Computed values

| Formula | Space group | measured | Theory | Average volume per atom [Å³/atom] |
|---|---|---|---|---|
| La₂Cu₂Si | C2/m | - | r²SCAN | 23.2 |
| Ba₂CaMg | P4mm | - | r²SCAN | 48.7 |
| Fe2Zn | I4/mmm | - | r²SCAN | 12.4 |
| YRhAu₂ | P4/mmm | - | r²SCAN | 18.1 |
| Ca₂SiSe₄ | Ama2 | - | r2SCAN+rVV10 | 25.6 |
| Os₃H₂C₈O₈S₂ | C2/c | volume 16.31 Å³/atom (diffraction) | r2SCAN+rVV10 | 15.2 |
| MnAl | Pmma | - | r²SCAN | 14.1 |
| Fe₅CoIr₆ | C2/m | - | r²SCAN | 13.2 |
| C₁₈H₃₆Cl₄N₈O₆Pt | P1̄ | - | r2SCAN+rVV10 | 9.8 |
| I₂BrCl | Cmc2₁ | - | r2SCAN+rVV10 | 38.4 |
| Mg₃Pd₂PtGa₃ | P6̄2m | - | r²SCAN | 16.9 |
| Ca₅Rh | Pnma | - | r²SCAN | 34.4 |
| Ca₂CdSnCl₈ | P2/m | - | r2SCAN+rVV10 | 27.2 |
| BiP₂O₇ | P2₁ | - | r²SCAN | 15.2 |
| Mn4Co11Ga5 | R-3m | - | r²SCAN | 11.6 |
| Rh₃Pt | C2/m | - | r²SCAN | 14.1 |
| Eu₂TeF₂ | I4/mmm | - | r²SCAN | 22.1 |
| Sc₂PdIn | P4/mmm | - | r²SCAN | 20.1 |
| K₂PtCl₄F₂ | I4/mmm | - | r²SCAN | 23.3 |
| C₆H₃N₂SBr | P1̄ | volume 13.04 Å³/atom (293 K, diffraction) | r2SCAN+rVV10 | 12.6 |
| Na₃Np₂MoN₆ | C2/m | - | r²SCAN | 13.4 |
| Sr₂AgN | R3m | - | r2SCAN+rVV10 | 24.3 |
| SrPtZnGa | R3m | - | r²SCAN | 22.7 |
| LaO | P63/m | - | r2SCAN+rVV10 | 24.9 |
| LaAu4In | F-43m | - | r²SCAN | 21.2 |
| MnIn4SnS8 | R3m | - | r²SCAN | 23.1 |
| CeFeSi-type TbTiGe | - | volume 21.07 Å³/atom (diffraction) | r²SCAN | 21.2 |
| Sr3Ga3Si | C2/m | - | r²SCAN | 27.2 |
| YMg2CBi | P4/mmm | - | r²SCAN | 20.2 |
| ZrNb₂W | P4/mmm | - | r²SCAN | 18.6 |
| LaPrCu₂O₂S₂ | P4mm | - | r²SCAN | 16.8 |
| YAg₂Al₃ | P6/mmm | - | r²SCAN | 18.6 |